ZrSiC2 [P3m1] by SevenNet-0 (machine-learned potential) → elastic modulus C44 39.58 GPa, Poisson's ratio (Hill) 0.362, isotropic aggregate V_P 7.891 km s⁻¹, polycrystalline transverse sound velocity 3.673 km s⁻¹, Debye characteristic temperature from elastic data 519.3 K
L12 Pt3Sn [Pm-3m] by PBE → elastic modulus C44 67.88 GPa, ħω_p (directional average) 2.231 eV, ρ_0λ averaged over transport directions 32.33 10⁻¹⁶ Ω m², Poisson's ratio (Hill) 0.363, isotropic aggregate V_P 4.001 km s⁻¹, polycrystalline transverse sound velocity 1.853 km s⁻¹
ScAl3O6 [R3] by rigid-ion Morse (force field) → elastic modulus C44 100.2 GPa, Poisson's ratio (Hill) 0.305, isotropic aggregate V_P 9.976 km s⁻¹, polycrystalline transverse sound velocity 5.288 km s⁻¹, Debye characteristic temperature from elastic data 839.3 K
trigonal B₃AlN₂P₂ [#156] by PET-OMat-S (machine-learned potential) → elastic modulus C44 68.52 GPa, Poisson's ratio (Hill) 0.261, isotropic aggregate V_P 9.994 km s⁻¹, polycrystalline transverse sound velocity 5.685 km s⁻¹, Debye characteristic temperature from elastic data 866.2 K
rhombohedral Li₄Ru₃NiO₈ [#166] by PET-OMat-S (machine-learned potential) → elastic modulus C44 38.47 GPa, Poisson's ratio (Hill) 0.319, isotropic aggregate V_P 5.400 km s⁻¹, polycrystalline transverse sound velocity 2.786 km s⁻¹, Debye characteristic temperature from elastic data 441.7 K
trigonal Hf₂TiCN₂ [#164] by SevenNet-0 (machine-learned potential) → elastic modulus C44 160.0 GPa, Poisson's ratio (Hill) 0.316, isotropic aggregate V_P 6.626 km s⁻¹, polycrystalline transverse sound velocity 3.435 km s⁻¹, Debye characteristic temperature from elastic data 509.9 K
beta-MoSi2 [P6222] by MACE-MPA-0 (machine-learned potential) → elastic modulus C44 173.1 GPa, Poisson's ratio (Hill) 0.228, isotropic aggregate V_P 8.880 km s⁻¹, polycrystalline transverse sound velocity 5.274 km s⁻¹, Debye characteristic temperature from elastic data 730.7 K [measured: MoSi2 (I4/mmm): Debye temperature 759 K (single crystal, from elastic constants, from pulse-echo elastic constants at room temperature); MoSi2 (tetragonal, I4/mmm): Poisson's ratio 0.165 (298 K, about 95% dense, 5.966 g/cc)]
tetragonal ScPtSn₂ [#123] by MACE-MPA-0 (machine-learned potential) → elastic modulus C44 27.75 GPa, Poisson's ratio (Hill) 0.394
tetragonal AlGaB₂As₄ [#111] by MACE-MPA-0 (machine-learned potential) → elastic modulus C44 47.85 GPa, Poisson's ratio (Hill) 0.287, H_V (empirical estimate) 5.947 GPa, isotropic aggregate V_P 5.306 km s⁻¹, polycrystalline transverse sound velocity 2.901 km s⁻¹, Debye characteristic temperature from elastic data 363.9 K
hexagonal GdHgCd [#194] by MACE-MPA-0 (machine-learned potential) → elastic modulus C44 26.39 GPa, Poisson's ratio (Hill) 0.267, isotropic aggregate V_P 3.044 km s⁻¹, polycrystalline transverse sound velocity 1.716 km s⁻¹, Debye characteristic temperature from elastic data 194.2 K
Cu3Au-type CdPt₃, lattice fixed to that of MnPt₃ by r2SCAN+rVV10 → elastic modulus C44 123.3 GPa, Poisson's ratio (Hill) 0.377, isotropic aggregate V_P 4.760 km s⁻¹, polycrystalline transverse sound velocity 2.117 km s⁻¹, Debye characteristic temperature from elastic data 289.3 K
rhombohedral MnB₂ZrO₆ [#148] by MACE-MPA-0 (machine-learned potential) → elastic modulus C44 59.10 GPa
rhombohedral Li₂Ni₃Ga [#166] by PET-OMat-S (machine-learned potential) → elastic modulus C44 43.41 GPa, Poisson's ratio (Hill) 0.284, isotropic aggregate V_P 5.394 km s⁻¹, polycrystalline transverse sound velocity 2.961 km s⁻¹, Debye characteristic temperature from elastic data 416.9 K
cubic RuRhGa₂ [#225] by LDA → elastic modulus C44 106.9 GPa, Poisson's ratio (Hill) 0.300, isotropic aggregate V_P 5.849 km s⁻¹, polycrystalline transverse sound velocity 3.126 km s⁻¹, Debye characteristic temperature from elastic data 440.4 K
HfSi5N8 [R-3m] by MACE-MPA-0 (machine-learned potential) → elastic modulus C44 191.4 GPa
trigonal Sn₅Si [#164] by PW91 → elastic modulus C44 20.51 GPa, Poisson's ratio (Hill) 0.273, H_V (empirical estimate) 3.249 GPa, isotropic aggregate V_P 3.682 km s⁻¹, polycrystalline transverse sound velocity 2.059 km s⁻¹, Debye characteristic temperature from elastic data 210.8 K
InSc3O6 [R3] by MACE-MPA-0 (machine-learned potential) → elastic modulus C44 76.43 GPa
trigonal AlInGa₂O₆ [#164] by MACE-MPA-0 (machine-learned potential) → elastic modulus C44 99.00 GPa, Poisson's ratio (Hill) 0.322, isotropic aggregate V_P 6.892 km s⁻¹, polycrystalline transverse sound velocity 3.535 km s⁻¹, Debye characteristic temperature from elastic data 529.6 K
cubic LuMg₃ [#221] by PBEsol → elastic modulus C44 41.82 GPa, Poisson's ratio (Hill) 0.336
Sr3ZrTi2O9 [P4/mmm] by rigid-ion Morse (force field) → elastic modulus C44 99.68 GPa
tetragonal Ba₂TiMoO₆ [#123] by PET-MAD-S 1.6 (machine-learned potential) → elastic modulus C44 104.8 GPa
Lu4PtAuAg2 [R-3m] by PET-OMAD-S (machine-learned potential) → elastic modulus C44 31.33 GPa
Sn2Pb3Ge5 [I-4m2] by MACE-MPA-0 (machine-learned potential) → elastic modulus C44 17.63 GPa, Poisson's ratio (Hill) 0.329, isotropic aggregate V_P 2.847 km s⁻¹, polycrystalline transverse sound velocity 1.438 km s⁻¹, Debye characteristic temperature from elastic data 153.4 K
tetragonal Li₂BiSbO₆ [#83] by PET-OMat-S (machine-learned potential) → elastic modulus C44 44.18 GPa